DFT results

* BaAuCd3 (I4mm): PET-OMat-S (machine-learned potential) (remark: without LO-TO splitting) highest Γ-point phonon frequency 124 cm^-1
* PdCoO2 delafossite, +1.6% (10-10) biaxial strain: PET-OMat-S (machine-learned potential) (remark: without LO-TO splitting) highest Γ-point phonon frequency 653 cm^-1; vs measured: unstrained PdCoO2 (delafossite, R-3m): highest zone-centre phonon 730 cm⁻¹ (single crystal)